Calculated properties

Ni6SnSb (#25) | DFT (r2SCAN) | bulk modulus B: 188 GPa
NaAlH4 (P-1) | DFT (PBE) | magnetic moment: 0.00 μB per atom
TlZnBr3 (#221) | r2SCAN+rVV10 | average volume per atom: 27.4 Å³ per atom
Mn5CuAu3 (#38) | DFT (r2SCAN) | enthalpy of formation: -0.27 eV atom⁻¹
Li2FeAlO4 (#10) | PET-OMat, quasi-harmonic to first order (on a structure that the potential relaxed and DFT didn't) | average linear thermal expansion coefficient at room temperature (machine-learning potential): 13.8 ppm/°C | average linear CTE (300–1000 K, MLIP): 15.8 ppm/°C | average Grüneisen parameter at room temperature from a machine-learning potential: 1.40
BeGe2Te (#160) | r2SCAN+rVV10 | magnetic moment: 0.00 μB per atom
LiB6 (F-43m) | DFT (PBE) | average volume per atom: 7.6 Å³ per atom
RaSr2SeBr4 (I4/mcm) | r2SCAN+rVV10 | average volume per atom: 31.0 Å³ per atom
Y2CrO4 (I4/mmm), double counting: following, kelvin: 600 | PBEsol+DMFT at 600 K | magnetic-ion contribution to the states at the poorer edge of the DMFT gap (0 if there is no gap or a wide band sets it): 73 % | site-averaged persistent magnetic moment μ_Cr in DMFT: 3.8 μ_B
BaNi2ThO6 (Fm-3m) | r2SCAN+U | largest local moment: 1.20 μ_B | Js: 0.20 T | absolute spin polarisation at the Fermi level: 100 % | energy of the lowest non-ferromagnetic order relative to the ferromagnetic state: 41 meV per magnetic atom
RbSrBr3 (Pnma) | hybrid DFT (HSE06) | computed E_gap: 5.73 eV
Na2W3O10 (#139) | DFT (r2SCAN) | theoretical density: 6.90 g/cm³ | signed distance to the hull of all other phases (positive above): 70 meV atom⁻¹ | atomization energy per atom: 5.90 eV atom⁻¹
N4S4O3 (#42) | r2SCAN+D4 | theoretical density: 2.08 g/cm³ | signed distance to the hull of all other phases (positive above): 655 meV atom⁻¹
CsTlAl2O4 (#146) | DFT (r2SCAN) | enthalpy of formation: -2.53 eV atom⁻¹
BaMn3CuP3 (#65) | DFT (r2SCAN) | largest local moment: 3.72 μ_B | Js: 0.00 T
La2SeS2 (#62), start: r²SCAN | G0W0@r2SCAN | minimum direct G0W0 band gap (r2SCAN starting point): 1.80 eV | ΔEg (direct minus fundamental, G0W0 from r²SCAN): 0.00 eV
Cs2NaCrCl6 (#225) | r2SCAN+U+rVV10 | largest local moment: 2.74 μ_B | Js: 0.00 T | energy of the lowest non-ferromagnetic order relative to the ferromagnetic state: -1 meV per magnetic atom
La2Ni5H8 (#157) | DFT (r2SCAN) | magnetic moment: 0.00 μB per atom
TlGaF4 (I4/mcm) | DFT (PBE) | computed E_gap: 4.15 eV
uranium(IV) oxide (UO2) (#225) | r2SCAN+U | enthalpy of formation: -3.68 eV atom⁻¹; vs experimental value: formation enthalpy -1085 kJ/mol (uraninite, 298.15 K, combustion calorimetry)
C6H16NBr (#4) | r2SCAN+rVV10 | computed smallest direct gap: 5.71 eV
Lu4IrAu3 (#229) | DFT (r2SCAN) | rigidity modulus: 42 GPa | tensile modulus: 112 GPa
rubidium aluminate (RbAlO2) (#227) | r2SCAN+rVV10 | average volume per atom: 16.0 Å³ per atom; vs experimental value: volume 15.47 Å³/atom (diffraction)
yttrium chromate(V) (YCrO4) (#141) | PET-OMat, Reuss's bound at 300 K (on a structure that the potential relaxed and DFT didn't) | Reuss bulk modulus at room temperature from a machine-learning interatomic potential: 114 GPa; vs experimental value: bulk modulus 136 GPa (zircon, powder, 300 K, high-pressure XRD)